DFT results

- tetragonal Au3 Pd1 Sc2 (P4mm): r2SCAN lowest q = 0 optical phonon frequency ν_opt (minus sign if imaginary) 66.02 cm^-1
- V3Cr5 (P4/mmm): r2SCAN enthalpy of formation 0.07 eV per atom
- tetragonal Ba3 Cd1 N2 O1 (P4/mmm), lattice fixed to that of Ba3CoN2O: LDA (remark: doubtful: the gap is so narrow that the bands may be crossed or inverted) calculated direct band gap 0.106 eV
- quartz-type germanium dioxide, (0001) in-plane biaxial strain of -3%: r2SCAN+D3(BJ) lowest q = 0 optical phonon frequency ν_opt (minus sign if imaginary) 137.5 cm^-1, mean high-frequency relative permittivity 3.069, long-wavelength refractive index n_∞ averaged over polarisation directions 1.752, linear birefringence (e-ray index minus o-ray index) 0.046 [measured: unstrained GeO2 (P42/mnm): electronic permittivity 4.1 (in the basal plane); unstrained GeO2 (hexagonal, P3121): size of the birefringence 0.04; unstrained GeO2 (quartz, P3121): refractive index 1.735]
- hexagonal B2 Ca1 Co3 (P6/mmm): PBEsol (remark: without LO-TO splitting) top zone-centre optical mode 647 cm^-1
- SbPSSe2 (Cm): HSE06+D3(BJ) enthalpy of formation -0.11 eV per atom
- trigonal Cd1 In2 Ni9 (P-3m1), lattice fixed to that of Pt9CdIn2: PBEsol magnetic moment per atom 0.26 μ_B/atom
- trigonal Se2 Sn1 Te2 W1 (P3m1): rVV10 enthalpy of formation -0.05 eV per atom
- cubic La3 O1 Y1 (Pm-3m), 1.5 GPa: PBEsol calculated E_gap 0.00 eV
- tetragonal WO3 (tungsten trioxide) (P-421m), (001) in-plane biaxial strain of -0.75%: HSE06 mean atomic volume 13.8 A^3/atom [measured: unstrained WO3 (P21/c): volume 13.22 Å³/atom (diffraction)]
- tetragonal Ni3 Ru1 Si2 (P4mm): mBEEF D(E) averaged from about 0.2 eV below to about 0.2 eV above E_F 0.524 states/eV per atom
- orthorhombic Au1 I1 S2 (C2221): r2SCAN+D4 (remark: doubtful) mean high-frequency relative permittivity 8.764, long-wavelength refractive index n_∞ averaged over polarisation directions 2.960
- NaN3 (I4/mcm): vdW-DF-cx K_0 31 GPa [measured: NaN3 (C2/m): bulk modulus 17.56 GPa (equation of state)]
- triclinic Al2 O11 Si3 Sn1 (P1): r2SCAN+D3(BJ) directional harmonic mean hole mass ⟨1/m_h*⟩⁻¹ 3.801 m0, Voigt–Reuss–Hill shear modulus 33.39 GPa, E_VRH 84.13 GPa, maximum phonon frequency at Γ (simulation cell) 1119 cm^-1, polycrystalline Poisson's ratio ν (Hill average) 0.260
- triclinic Cd3 Hg3 S2 Se4 (P1): r2SCAN (remark: doubtful: the gap is so narrow that the bands may be inverted) directional harmonic mean hole mass ⟨1/m_h*⟩⁻¹ 0.096 m0
- monoclinic As1 Ga6 P3 Sb2 (Cm): LDA ΔH_mix relative to Ga2PAs (Cm) and Ga2PSb (Cm) 2.617 meV/atom